Simulation summary

Pb6S2SeTe3 in Pmmm, -1.5% biaxial strain in the (001) plane by r2SCAN (remark: doubtful: the gap is so narrow that the bands may be crossed or inverted) -> theoretical energy gap 0.13 eV
CeAg3Sb2 in P-3m1 by rMS-RPBEl -> theoretical energy gap 0.00 eV
Sb4S3 in R-3m, -1.5% biaxial strain in the (0001) plane by rev-vdW-DF2 -> density of electronic states g(E) within roughly 0.4 eV on either side of the Fermi level 0.137 states/eV per atom, energy relative to the unstrained structure 3.313 meV atom⁻¹, mean in-plane normal stress in the tension-positive convention -1.347 GPa
HfCoGe2 in P4/nmm by SevenNet-0 (machine-learned potential) -> incompressibility 117 GPa
MnRhAgSn in F-43m by BLYP -> volume per atom 17.9 Å^3/atom
In2GaAlN4 in Amm2, -0.5% uniaxial strain along [100] by PET-OMat-S+D3(BJ) (machine-learned potential) -> volume per atom 13.1 Å^3/atom
W2Si3C5 in Imm2 by LDA -> volume per atom 11.2 Å^3/atom
IrAgNi2Al4 in R-3m by PET-OMat-S (machine-learned potential) -> lowest zone-centre optic mode frequency (negative when imaginary) 68.91 cm^-1
chalcopyrite AgTlTe2 by PBEsol -> theoretical energy gap 0.00 eV; vs experimental value: AgTlTe2 (phase not stated): band gap = 0.6 eV
Cd2SeTe in P-4m2, +2% uniaxial strain along [100] by LDA -> hole conductivity effective mass (directional harmonic mean) 0.110 m_e, energy relative to the unstrained structure 1.660 meV atom⁻¹, uniaxial stress σ (positive in tension) 0.879 GPa
TlLiIrCl6 in P312 by MACE-MPA-0 (machine-learned potential) (remark: doubtful: it relaxed to a cell whose proportions differ from the given one's by over 8%) -> stiffness matrix element C44 5.91 GPa, ν (Hill average) 0.296, aggregate compressional wave velocity VP 2.224 km/s, polycrystalline transverse sound velocity 1.196 km/s, Debye temperature from elastic constants 129.1 K
C7H13Cl2N in P2_12_12_1, at 1 GPa by MS1 -> theoretical energy gap 5.69 eV
MgZrTe2 in P6_3/mmc by r2SCAN -> stiffness matrix element C13 52.35 GPa, stiffness matrix element C33 123.5 GPa, stiffness matrix element C44 48.40 GPa, ν (Hill average) 0.269, aggregate compressional wave velocity VP 4.423 km/s, polycrystalline transverse sound velocity 2.488 km/s
V4W3 in I4/mmm by PET-OMat-S (machine-learned potential) -> stiffness matrix element C44 36.36 GPa, ν (Hill average) 0.388, aggregate compressional wave velocity VP 4.869 km/s, polycrystalline transverse sound velocity 2.086 km/s, Debye temperature from elastic constants 287.3 K
NaRhS2 in R3m by BEEF-vdW -> hole conductivity effective mass (directional harmonic mean) 1.500 m_e, Hill shear modulus 28.73 GPa, E_VRH 75.69 GPa, stiffness matrix element C11 142.2 GPa, stiffness matrix element C12 48.69 GPa
monoclinic tetrathiafulvalene (C6H4S4), at 4 GPa by r2SCAN+D3(BJ) -> lattice parameter a 6.970 angstrom, b-axis length 3.596 angstrom, cell length c 12.98 angstrom, crystal density 2.123 g/cc, mean NN distance 1.302 angstrom, minimum distance from C to its nearest neighbors 1.077 angstrom; vs experimental value: C6H4S4 (P21/c): a = 7.352, b = 4.018, c = 13.901 Å (single crystal, 290 K, single-crystal X-ray diffraction, on the paper's own axes)
LaCuAuSn2 in I-4m2 by vdW-DF-cx -> E_form -0.46 eV per atom
Ga3Al3As2Sb4 in P3m1, -1.6% biaxial strain in the (10-10) plane by PBEsol -> volume per atom 26.4 Å^3/atom
CoPtFe6 in P-6m2 by r2SCAN (remark: not the ground state) -> E_form -0.01 eV per atom
ordered Hg0.75Zn0.25Te in Amm2 by Stillinger-Weber (force field) -> volume per atom 32.3 Å^3/atom
NpSO5, isolated sheet, +2.4% biaxial strain in its plane by PBEsol -> mean NN distance 1.637 angstrom, height difference Δz between the highest and lowest atoms 3.356 angstrom, minimum distance from O to its nearest neighbors 1.549 angstrom, distance from oxygen to the furthest atom in its first coordination sphere 1.749 angstrom
USbTe in P4/nmm by PBEsol -> electron spin polarization in an energy window around EF 89.80 %, maximum local spin moment 2.312 μ_B; vs experimental value: ordered moment = 1.93 μB (tetragonal P4/nmm, single crystal, for U, magnetization)
lithium potassium tungstate (KLiWO4) in I-4 by PET-OMAD-S (machine-learned potential) (remark: without LO-TO splitting) -> top zone-centre optical mode 930 cm^-1
Tl2SnCl6 in Fm-3m by LDA -> average electron effective mass 0.34 m_e
Rb3SbF6 in R3, +2% biaxial strain in the (0001) plane by SevenNet-l3i5 (machine-learned potential) -> volume per atom 22.4 Å^3/atom
Li3RhO4 in I4/mmm by MACE-MPA-0 (machine-learned potential) -> lowest zone-centre optic mode frequency (negative when imaginary) -181.9 cm^-1
manganese diselenide (MnSe2) in R-3m by r2SCAN+rVV10 -> density of electronic states g(E) within roughly 0.2 eV on either side of the Fermi level 0.294 states/eV per atom, electron spin polarization in an energy window around EF 81.47 %, maximum local spin moment 3.308 μ_B; vs experimental value: MnSe2 (pyrite, Pa-3): ordered moment = 5 μB (for Mn)
MoPt3 in I4/mmm by r2SCAN -> E_form -0.29 eV per atom
InGaB2N4 in I-42m by HSE06 -> Debye temperature from elastic constants 790.4 K
Sr2Ge3O8 in C2/m by r2SCAN -> theoretical minimum vertical band gap 3.794 eV
In5GaAlSb7 in R3m by MS-B86bl (remark: doubtful: it includes the strain energy of another functional's geometry) -> E_form 0.02 eV per atom
BiGa2AlN4 in Fmm2 by RPA@r2SCAN -> energy relative to the I-4 ordering -0.068 meV atom⁻¹